Calculated properties

PbZn$_{7}$O$_{8}$ [P3m1, No. 156], biaxially strained by +1.5% in the (0001) plane
functional: LAK
theoretical min. direct gap: 2.572 eV

BeHgZn2Se4 [R3m], on the lattice of BeHgZn2S4
functional: CAM-B3LYP
theoretical min. direct gap: 4.931 eV

Be4MgTe5 [I-4m2]
functional: WC
theoretical min. direct gap: 1.900 eV

LiBi$_{4}$Nb$_{3}$O$_{14}$ [C2/c, No. 15], +3% shear, axes [001] and [010]
functional: DSH+SOC
theoretical min. direct gap: 4.546 eV
expt.: unstrained LiBi4Nb3O14 (C2/c): band gap 3.0 eV (UV-visible spectra)

Cd$_{3}$Pb$_{2}$Se$_{4}$Te [R3m, No. 160]
functional: r2SCAN+rVV10
theoretical min. direct gap: 0.602 eV

Cu$_{2}$ZnGeTe$_{4}$ [I$\bar{4}$, No. 82], +1.5% axial strain along [001] at fixed cross-section
functional: hybrid DFT (HSE06)
theoretical min. direct gap: 0.677 eV

HfFe$_{2}$Ge [Fm$\bar{3}$m, No. 225]
functional: hybrid DFT (HSE06)
theoretical min. direct gap: 1.746 eV
hole conductivity effective mass (directional harmonic mean): 0.325 m₀

SrHfGe$_{2}$O$_{6}$ [F$\bar{4}$3m, No. 216], with the lattice vectors of SrHfPb$_{2}$O$_{6}$
functional: DFT (PBEsol)
theoretical min. direct gap: 1.890 eV

Zn$_{2}$SnSiW$_{2}$O$_{12}$ [P$\bar{3}$, No. 147]
functional: DFT (LDA)
theoretical min. direct gap: 2.348 eV

SrCdF$_{4}$ [Cmcm, No. 63], with the lattice vectors of SrCaF$_{4}$
functional: DFT (r2SCAN)
theoretical min. direct gap: 4.265 eV

C$_{2}$H$_{6}$Hg$_{2}$O$_{6}$S$_{2}$ [C2/c, No. 15]
functional: MS0
theoretical min. direct gap: 3.409 eV

La$_{4}$Y$_{3}$AlO$_{12}$ [P$\bar{1}$, No. 2], biaxially strained by -1.2% in the (100) plane
functional: evGW@r2SCAN
theoretical min. direct gap: 8.267 eV